IrRhMo$_{2}$ (Pmm2)
functional: r2SCAN
shear modulus: 161 GPa
Young's modulus: 412 GPa
Poisson's ratio: 0.28
calculated density: 13.8 g/cm³
modulus of hydrostatic compression: 309 GPa
universal anisotropy: 0.17

CoYSi$_{3}$ (I4mm)
functional: r2SCAN
shear modulus: 77.7 GPa
Young's modulus: 195 GPa
Poisson's ratio: 0.25
calculated density: 4.98 g/cm³
modulus of hydrostatic compression: 131 GPa
universal anisotropy: 0.02

Ga$_{5}$Rh$_{6}$ (Immm)
functional: r2SCAN
shear modulus: 87.6 GPa
Young's modulus: 228 GPa
Poisson's ratio: 0.30
calculated density: 10.3 g/cm³
modulus of hydrostatic compression: 194 GPa
universal anisotropy: 0.01

Y$_{6}$SiTe$_{5}$ (C2/m)
functional: r2SCAN+rVV10
shear modulus: 35.7 GPa
Young's modulus: 90.5 GPa
Poisson's ratio: 0.27
calculated density: 5.83 g/cm³
modulus of hydrostatic compression: 64.5 GPa
universal anisotropy: 1.3

Rh$_{3}$Ni$_{3}$Zr$_{2}$ (Pmmm)
functional: r2SCAN
shear modulus: 101 GPa
Young's modulus: 259 GPa
Poisson's ratio: 0.29
calculated density: 9.80 g/cm³
modulus of hydrostatic compression: 202 GPa
universal anisotropy: 0.34

PtSiSb (Pbca)
functional: r2SCAN
shear modulus: 85.8 GPa
Young's modulus: 212 GPa
Poisson's ratio: 0.24
calculated density: 9.79 g/cm³
modulus of hydrostatic compression: 134 GPa
universal anisotropy: 0.19

Nb4Co2N (Fd-3m)
functional: r2SCAN
shear modulus: 103 GPa
Young's modulus: 269 GPa
Poisson's ratio: 0.31
calculated density: 8.57 g/cm³
modulus of hydrostatic compression: 231 GPa
universal anisotropy: 0.00

CuLaPF (P4/nmm)
functional: r2SCAN
shear modulus: 61.3 GPa
Young's modulus: 156 GPa
Poisson's ratio: 0.27
calculated density: 6.36 g/cm³
modulus of hydrostatic compression: 112 GPa
universal anisotropy: 0.27

WScSi (Pnma)
functional: r2SCAN
shear modulus: 101 GPa
Young's modulus: 252 GPa
Poisson's ratio: 0.24
calculated density: 8.44 g/cm³
modulus of hydrostatic compression: 161 GPa
universal anisotropy: 0.49

AlAu$_{2}$Hf$_{3}$ (Fd$\bar{3}$m)
functional: r2SCAN
shear modulus: 51.3 GPa
Young's modulus: 137 GPa
Poisson's ratio: 0.34
calculated density: 13.9 g/cm³
modulus of hydrostatic compression: 143 GPa
universal anisotropy: 0.13

FeCs$_{4}$SbCl$_{12}$ (P4/mmm)
functional: r2SCAN+U+rVV10
shear modulus: 8.3 GPa
Young's modulus: 20.9 GPa
Poisson's ratio: 0.26
calculated density: 3.54 g/cm³
modulus of hydrostatic compression: 14.7 GPa
universal anisotropy: 0.35

YSc3P3 (P213)
functional: r2SCAN
shear modulus: 41.2 GPa
Young's modulus: 108 GPa
Poisson's ratio: 0.31
calculated density: 3.97 g/cm³
modulus of hydrostatic compression: 97.6 GPa
universal anisotropy: 0.43

MoZrO$_{4}$ (I4$_{1}$/amd)
functional: r2SCAN+U
shear modulus: 141 GPa
Young's modulus: 360 GPa
Poisson's ratio: 0.28
calculated density: 6.60 g/cm³
modulus of hydrostatic compression: 271 GPa
universal anisotropy: 0.81

PaLi$_{2}$K$_{2}$Se$_{4}$ (C2/m)
functional: r2SCAN+rVV10
shear modulus: 18.0 GPa
Young's modulus: 45.5 GPa
Poisson's ratio: 0.26
calculated density: 4.50 g/cm³
modulus of hydrostatic compression: 32.0 GPa
universal anisotropy: 0.84

In$_{3}$Pd$_{2}$Ca$_{2}$ (C2/m)
functional: r2SCAN
shear modulus: 29.9 GPa
Young's modulus: 77.8 GPa
Poisson's ratio: 0.30
calculated density: 6.60 g/cm³
modulus of hydrostatic compression: 63.2 GPa
universal anisotropy: 0.88

Ga$_{2}$Ca$_{2}$BaGe$_{2}$ (Immm)
functional: r2SCAN
shear modulus: 37.7 GPa
Young's modulus: 89.9 GPa
Poisson's ratio: 0.19
calculated density: 4.52 g/cm³
modulus of hydrostatic compression: 48.5 GPa
universal anisotropy: 0.08

V4Rh (C2/m)
functional: r2SCAN
shear modulus: 85.3 GPa
Young's modulus: 227 GPa
Poisson's ratio: 0.33
calculated density: 7.70 g/cm³
modulus of hydrostatic compression: 221 GPa
universal anisotropy: 0.16

NbW (P4/nmm)
functional: r2SCAN
shear modulus: 87.5 GPa
Young's modulus: 234 GPa
Poisson's ratio: 0.34
calculated density: 13.7 g/cm³
modulus of hydrostatic compression: 242 GPa
universal anisotropy: 0.29

TaTi$_{2}$O$_{6}$ (C2/m)
functional: r2SCAN+U
shear modulus: 137 GPa
Young's modulus: 347 GPa
Poisson's ratio: 0.27
calculated density: 6.42 g/cm³
modulus of hydrostatic compression: 245 GPa
universal anisotropy: 0.36

Pt$_{6}$Rh$_{2}$W (P4$_{2}$/mnm)
functional: r2SCAN
shear modulus: 112 GPa
Young's modulus: 297 GPa
Poisson's ratio: 0.32
calculated density: 19.3 g/cm³
modulus of hydrostatic compression: 282 GPa
universal anisotropy: 0.18

CuMgS$_{2}$O$_{8}$ (P2$_{1}$/c)
functional: r2SCAN
shear modulus: 43.7 GPa
Young's modulus: 108 GPa
Poisson's ratio: 0.23
calculated density: 3.36 g/cm³
modulus of hydrostatic compression: 57.6 GPa
universal anisotropy: 0.92

Ni3AuO (Pm-3m)
functional: r2SCAN
shear modulus: 57.8 GPa
Young's modulus: 153 GPa
Poisson's ratio: 0.33
calculated density: 11.2 g/cm³
modulus of hydrostatic compression: 148 GPa
universal anisotropy: 0.02

Fe$_{2}$GaO$_{5}$B (Pbam)
functional: r2SCAN+U
shear modulus: 59.6 GPa
Young's modulus: 161 GPa
Poisson's ratio: 0.35
calculated density: 5.10 g/cm³
modulus of hydrostatic compression: 175 GPa
universal anisotropy: 1.7

calcium iridate (CaIrO$_{3}$) (R$\bar{3}$)
functional: r2SCAN
shear modulus: 45.5 GPa
Young's modulus: 124 GPa
Poisson's ratio: 0.36
calculated density: 7.37 g/cm³
modulus of hydrostatic compression: 147 GPa
universal anisotropy: 0.74
observed: CaIrO3 (Cmcm): bulk modulus = 180.2 GPa (powder, in situ x-ray diffraction under pressure)

Pd$_{5}$Mg$_{6}$As (Immm)
functional: r2SCAN
shear modulus: 31.9 GPa
Young's modulus: 86.0 GPa
Poisson's ratio: 0.35
calculated density: 6.44 g/cm³
modulus of hydrostatic compression: 95.2 GPa
universal anisotropy: 3.2

La2WO6 (P21/c)
functional: r2SCAN
shear modulus: 34.9 GPa
Young's modulus: 89.3 GPa
Poisson's ratio: 0.28
calculated density: 6.74 g/cm³
modulus of hydrostatic compression: 55.6 GPa
universal anisotropy: 1.6

RhFe$_{2}$ (I4/mmm)
functional: r2SCAN
shear modulus: 91.9 GPa
Young's modulus: 239 GPa
Poisson's ratio: 0.30
calculated density: 9.24 g/cm³
modulus of hydrostatic compression: 201 GPa
universal anisotropy: 0.45

Sc4CuGa3 (R-3m)
functional: r2SCAN
shear modulus: 41.7 GPa
Young's modulus: 108 GPa
Poisson's ratio: 0.29
calculated density: 5.14 g/cm³
modulus of hydrostatic compression: 87.5 GPa
universal anisotropy: 2.8

Ga$_{4}$Pt$_{5}$Sr$_{2}$ (Fmmm)
functional: r2SCAN
shear modulus: 51.8 GPa
Young's modulus: 134 GPa
Poisson's ratio: 0.30
calculated density: 11 g/cm³
modulus of hydrostatic compression: 108 GPa
universal anisotropy: 0.28

ZrPdPt2 (P4/mmm)
functional: r2SCAN
shear modulus: 104 GPa
Young's modulus: 270 GPa
Poisson's ratio: 0.30
calculated density: 15.1 g/cm³
modulus of hydrostatic compression: 223 GPa
universal anisotropy: 0.18

NiIr2O6 (P42/mnm)
functional: r2SCAN+U
shear modulus: 101 GPa
Young's modulus: 265 GPa
Poisson's ratio: 0.31
calculated density: 9.59 g/cm³
modulus of hydrostatic compression: 234 GPa
universal anisotropy: 2.4

Y3IrS2 (I4/mmm)
functional: r2SCAN
shear modulus: 45.7 GPa
Young's modulus: 117 GPa
Poisson's ratio: 0.28
calculated density: 6.48 g/cm³
modulus of hydrostatic compression: 89.5 GPa
universal anisotropy: 0.58